formula, space group, system, functional, result, observed
hexagonal Mo6Ru3PtN2, "P-6m2, #187", -, r2SCAN meta-GGA, formation energy -0.20 eV per atom, -
hexagonal NaCaPt6Ag2B2, "P6/mmm, #191", -, r2SCAN meta-GGA, density 12.25 g/cm³; energy above competing phases 2 meV/atom; cohesive energy 5.15 eV/atom; states at Fermi level 0.28 per eV per atom, -
2H-LiNbS2, -, -, r2SCAN+rVV10, shear modulus 65 GPa; Young's modulus 156 GPa, -
orthorhombic NiB (nickel monoboride), "Cmcm, #63", "(1 3 0) facet, NM calculation", r2SCAN meta-GGA, surface energy 1.98 J/m², -
tetragonal In7GaAl8As16, "P-4, #81", -, r2SCAN meta-GGA, volume 25.1 Å³ per atom, -
B1 barium monoselenide, -, -, PBE0, band gap by PBE0 3.51 eV, band gap 3.6 eV
Cu3PSe3S, Pmn21, -, r2SCAN meta-GGA, theoretical band gap 0.62 eV, -
Mg3ZrSn4I18, P3, -, HSE06 hybrid DFT, formation energy -0.87 eV per atom, -